{"formula": "beta-InSe", "sg": "P63/mmc", "case": "-1.5% biaxial strain in the (0001) plane", "xc": "PBE+D3", "volume [Å³/atom]": 29.7}
{"formula": "TiNbO4", "sg": "Cmmm", "xc": "MACE-MPA-0 (machine-learned potential)", "volume [Å³/atom]": 11.5}
{"formula": "1T-TaSe2", "observed": "TaSe2 (P63/mmc): volume 21.75 Å³/atom (diffraction)", "xc": "LDA", "volume [Å³/atom]": 20.5}
{"formula": "rutile WO2", "observed": "WO2 (P21/c): volume 11.09 Å³/atom (diffraction)", "xc": "PBE", "volume [Å³/atom]": 11.3}